Calculated properties

* IrCo2Ni, (100)-oriented film, approximately 10 Å in thickness, {100}-oriented with respect to the parent tetragonal axes: r²SCAN magnetization M 1.3 Bohr magnetons per atom
* W (tungsten) (space group Im-3m), (110) slab, t_film = 8.9 Å: PW91 WF 4.9 eV [measured: work function 5.25 eV ((110) face, clean surface before Cs exposure)]
* PbTiCl3I3 (space group P3), 2D sheet, 1L: PBE+D3(BJ) formation energy -1.2 eV per atom
* HgIn, (11-20)-oriented film, film thickness ~7 Å: GGA-PBE WF 4.1 eV
* InGaO3 (space group P63/mmc), substitutional N on the O site (N_O) (3-fold site), 1 in every 18 substituted: PW91 total spin magnetic moment of the cell 1 μ_B, highest spin moment of any atom 0.831 μ_B
* Ni2GeSi(010) (space group P21/m), t_film = 10.1 Å: DFT-LDA E_surf 2.0 J m⁻²
* W7Mo (space group C2/m), Ta substituting for W (site 3 of 4), 1 in 21: r²SCAN ΔE_sub -0.5 eV
* Nb2VCN2 (space group I4/mmm), (110) surface, 4.3 Å film: r²SCAN WF 3.2 eV
* Cu2InGaS4 (space group I-4): GGA-PBE unit cell dimension a 5.483 Å, lattice constant c 10.98 Å
* TiMo2NiGe8 (space group Pm): vdW-DF DOS within ~0.4 eV of EF 0.409 states/eV per atom
* Mg2Hf3O8 (space group P63mc), substitutional Cu on the Mg site (Cu_Mg) (4-fold site), 1 in every 4 substituted: r²SCAN (remark: doubtful) total spin magnetic moment of the cell 1 μ_B, highest spin moment of any atom 0.705 μ_B
* TiMo5 (space group P2/m), (100) surface, 10.9 Å film: PET-OMat-S (machine-learned potential) E_surf 3.1 J m⁻²
* CoCu2, (001)-oriented film, ~11 Å thick, outermost Cu replaced by Ru: BLYP magnetization M 0.0 Bohr magnetons per atom
* alpha-SnSe (space group Pnma), sheet, 2 layers: rev-vdW-DF2 E_vac − E_CBM 3.7 eV [measured: SnSe (orthorhombic (GeS-type, Pnma)): electron affinity 4.03 eV ((100) face, photoemission plus optical absorption)]
* ilmenite-type MgSnO3 (space group R-3), (0001) surface, 4.7 Å film: DFT-LDA E_vac − E_VBM 5.6 eV
* InGa2P3(11-20) (space group P3m1), t_film = 3.9 Å: PBE+D3(BJ) E_vac − E_VBM 5.4 eV
* MoRe3S4Te4 (space group R3m), substitutional Sb on the Te site (Sb_Te) (next to 3 Re), 1 in every 8 substituted: r²SCAN (remark: doubtful: the average over energy may be far from the value at the Fermi level itself, and can even change the other way) DOS within ~0.4 eV of EF 0.253 states/eV per atom
* SrCuZnGe2(100) (space group I-4m2), t_film = 6.3 Å: GGA-PBEsol WF 3.8 eV
* PbSnSe2(100) (space group P4/nmm), t_film = 8.7 Å: PBE0@PBE calculated energy band gap 1.9 eV
* Pd (palladium) (space group Fm-3m), (001) slab, t_film = 15.5 Å: GGA-PBEsol WF 5.2 eV [measured: Pd (Fm-3m): work function 5 eV (photoelectric)]
* CdMnS2 (space group R3m), neutral Mn vacancy defect (v_Mn), 28-atom supercell: GGA-PBEsol average nearest-neighbor outward relaxation at the defect site 0.148 Å, largest displacement magnitude among host-lattice atoms 0.256 Å
* RuPd2Bi3 (space group R-3c): PET-OMat-S (machine-learned potential) average volume per atom 22 Å³ per atom
* MgGeO3 (magnesium metagermanate) (space group C2/m), (100) slab, t_film = 5.3 Å: GGA-PBEsol E_vac − E_CBM 4.6 eV
* spinel zinc indate, neutral Zn antisite on the In site (Zn_In), 28-atom supercell: PBE+D3(BJ) total spin magnetic moment of the cell 1 μ_B, highest spin moment of any atom 0.139 μ_B
* C54 titanium disilicide(001) (space group Fddd), t_film = 10.6 Å: GGA-PBE WF 3.7 eV [measured: TiSi2 (Fddd): work function 3.95 eV]
* NiFe, (101)-oriented film, ≈10-Å-thick layer, film plane {111} in the underlying cubic frame, outermost Fe exchanged for Al: GGA-PBEsol WF 4.8 eV
* CdAs(010) (space group Pbca), t_film = 7.8 Å: HSE06@PBE calculated energy band gap 1.2 eV
* AlGaN2 (space group P-4m2), (100) surface, 14.1 Å film: PBE0 calculated Eg (direct) 4.251 eV
* RuNi2Si6 (space group I4/mmm): GGA-PBE DOS within ~0.2 eV of EF 0.305 states/eV per atom, G_VRH 46.17 GPa, polycrystalline Young's modulus (Hill) 125.9 GPa, elastic stiffness constant C11 211.7 GPa, elastic stiffness constant C12 97.52 GPa, elastic stiffness constant C13 143.4 GPa
* BaSrSb4O12 (space group P2/m), neutral Sb vacancy (site 2 of 2), 36-atom cell: GGA-PBE total spin magnetic moment of the cell 5 μ_B, highest spin moment of any atom 0.661 μ_B
* zinc-blende SiGe (space group F-43m): GGA-PBE (remark: doubtful: it includes the strain energy of another functional's geometry) formation energy 0.0 eV per atom
* TiW4 (space group R-3m): EAM (force field) average volume per atom 16 Å³ per atom